Calculated properties

| formula | space group | system | method | result | expt. |
|---|---|---|---|---|---|
| Sr2CaS3 | P-3m1 | - | M05 | calculated smallest direct gap 5.205 eV | - |
| zinc-blende magnesium telluride | - | +2.4% uniaxial strain along [110] | vdW-DF3-opt1 | calculated smallest direct gap 2.238 eV | unstrained MgTe (F-43m): band gap = 3.5 eV (quoted in the Experimental column of Table 1) |
| B1 calcia | - | -0.8% uniaxial strain along [110] | TPSSh | calculated smallest direct gap 5.072 eV | unstrained CaO (NaCl type, Fm-3m): smallest direct gap = 6.88 eV (single crystal, 2 K, direct gap at X point) |
| SnPbGe4S2Te4 | Cm, monoclinic | +1.5% biaxial strain in the (001) plane | hybrid DFT (HSE06) | calculated smallest direct gap 0.981 eV; strain energy per atom 1.955 meV/atom; half-trace of the in-plane stress tensor (compression negative) 0.751 GPa | - |